Crystal & Space group & System & Theory & Remark & Result & experiment \\
\hline
L12 CoNi3 & Pm-3m & - & DFT-LDA & - & average DOS within approximately ±0.2 eV of the Fermi level 1.513 states/eV per atom; Fermi-surface average of v_F 2.213 10⁵ m/s; spin polarisation of the electronic states near the Fermi level -78.42 %; highest spin magnetic moment among all atomic sites 1.631 μB & CoNi3 (alloy, Fm-3m): ordered moment 1.9 μB (for Co, neutron diffuse scattering) \\
Pb2BiNbO6 & P4/mmm & on the lattice of Ba2BiNbO6 & optB86b-vdW & - & average DOS within approximately ±0.2 eV of the Fermi level 0.171 states/eV per atom & - \\
TiNbN2 & P4/mmm & - & DFT (PBEsol) & - & average DOS within approximately ±0.2 eV of the Fermi level 0.453 states/eV per atom; Fermi-surface average of v_F 8.021 10⁵ m/s & - \\
beta′-AgZn & Pm-3m & - & DFT-LDA & - & average DOS within approximately ±0.2 eV of the Fermi level 0.229 states/eV per atom; Fermi-surface average of v_F 14.54 10⁵ m/s & - \\
La2NiMnS6 & Fm-3m & under 7.5 GPa & DFT (PBEsol) & - & average DOS within approximately ±0.2 eV of the Fermi level 0.311 states/eV per atom; spin polarisation of the electronic states near the Fermi level -12.51 %; highest spin magnetic moment among all atomic sites 2.747 μB & - \\
Cu3Au-type Pt3Mn & - & - & r2SCAN meta-GGA & - & average DOS within approximately ±0.2 eV of the Fermi level 0.677 states/eV per atom; spin polarisation of the electronic states near the Fermi level 16.74 %; highest spin magnetic moment among all atomic sites 4.077 μB & ordered moment 3.64 μB (Cu3Au type, for Mn) \\
ordered Ta0.25Nb0.75As0.25P0.75 & Pmm2 & uniaxial strain ∥ [100]: +0.75% & AM05 & doubtful & average DOS within approximately ±0.2 eV of the Fermi level 0.113 states/eV per atom & - \\
AgCuAu & I4mm & - & LAK & - & average DOS within approximately ±0.2 eV of the Fermi level 0.272 states/eV per atom & - \\
Ti3Ir3GeSi2 & P-6 & (0001) biaxial strain, ε = +2% & rSCAN & - & average DOS within approximately ±0.2 eV of the Fermi level 0.808 states/eV per atom & - \\
Ga4P3 & R-3m & - & DFT-LDA & doubtful & average DOS within approximately ±0.2 eV of the Fermi level 0.325 states/eV per atom & - \\
La2ScFeO6 & P4/mmm & under 9 GPa & DFT-LDA & - & average DOS within approximately ±0.2 eV of the Fermi level 0.382 states/eV per atom; spin polarisation of the electronic states near the Fermi level -78.68 %; highest spin magnetic moment among all atomic sites 1.937 μB & - \\
breithauptite (NiSb) & - & - & DFT (PBEsol) & - & average DOS within approximately ±0.2 eV of the Fermi level 0.546 states/eV per atom; Fermi-surface average of v_F 5.823 10⁵ m/s & - \\
HfTa3 & Cmmm & -1.5% uniaxial strain along [001] & WC & - & average DOS within approximately ±0.2 eV of the Fermi level 1.475 states/eV per atom & - \\
α-Ti & P63/mmc & - & r2SCAN meta-GGA & - & average DOS within approximately ±0.2 eV of the Fermi level 0.907 states/eV per atom; Fermi-surface average of v_F 2.945 10⁵ m/s & - \\
AuCdSn2 & P-3m1 & - & DFT (PBE) & - & average DOS within approximately ±0.2 eV of the Fermi level 0.370 states/eV per atom; Fermi-surface average of v_F 8.307 10⁵ m/s & - \\
ReSSe & R3m & - & vdW-DF-cx & - & average DOS within approximately ±0.2 eV of the Fermi level 0.682 states/eV per atom; Fermi-surface average of v_F 3.564 10⁵ m/s & - \\